Computed values

rhombohedral Cd1 Pb1 S1 Se1 (space group #160), +1.5% biaxial strain in the (0001) plane by PBE0 -> calculated direct gap Eg,dir 2.284 eV
monoclinic S3 Se3 Sn2 Zr1 (space group #8) by r2SCAN+rVV10 -> calculated direct gap Eg,dir 0.995 eV
Sr2HfPbO6 (space group P4/mmm) by DFT-PBEsol -> calculated direct gap Eg,dir 1.022 eV
hexagonal La2O2S (space group #164), +1.2% uniaxial strain along [0001] by HSE06@PBE -> calculated direct gap Eg,dir 4.761 eV
ZnO (space group F-43m), +1.5% biaxial strain in the (111) plane by DFT (LDA) -> calculated direct gap Eg,dir 0.575 eV; vs observed: unstrained ZnO (zinc blende, F-43m): band gap 3.27 eV
rhombohedral Al1 In1 P2 (space group #160), +2.4% uniaxial strain along [11-20], other dimensions held by HSE03 -> calculated direct gap Eg,dir 1.906 eV; vs observed: Al0.5In0.5P (alloy, F-43m): smallest direct gap 2.69 eV (film, 5 K)
trigonal Li1 Rb1 S2 (space group #156) by DFT-HSE06 -> calculated direct gap Eg,dir 2.478 eV
Hf4Zr2SiGeO16 (space group P-4m2) by rSCAN -> calculated direct gap Eg,dir 4.481 eV
orthorhombic Ba1 O6 Sn1 Zr2 (space group #25) by r2SCAN0 -> calculated direct gap Eg,dir 5.210 eV
PbMg2SSe2 (space group P-3m1), on the lattice of PbCd2SSe2 by DFT-PBE -> calculated direct gap Eg,dir 1.295 eV
Cd1 Cl4 Mg1, two-dimensional structure, +4% uniaxial strain in its plane, at right angles to a shortest lattice vector, other dimensions held by DFT-HSE06 -> calculated direct gap Eg,dir 5.773 eV
Cd3SeTe2 (space group Imm2) by DFT-PBEsol -> calculated direct gap Eg,dir 0.464 eV
alpha-CaF2, +0.5% biaxial strain in the (111) plane by HSE06@PBE -> calculated direct gap Eg,dir 10.11 eV; vs observed: unstrained CaF2 (fluorite, Fm-3m): smallest direct gap 11.7 eV (single crystal, Γ15-Γ1 interband transition, above exciton peak, reflection spectra)
SnSi7 (space group Amm2), +1% biaxial strain in the (001) plane by WC (remark: doubtful: the gap is so narrow that the bands may be crossed or inverted) -> calculated direct gap Eg,dir 0.246 eV
orthorhombic Ba1 O2 Pb1 (space group #28), +2% uniaxial strain along [100] by HSE06@PBE -> calculated direct gap Eg,dir 2.442 eV
trigonal Au3 Rb1 Se2 (space group #164), +1.5% uniaxial strain along [0001] by HSE06@PBE -> calculated direct gap Eg,dir 2.587 eV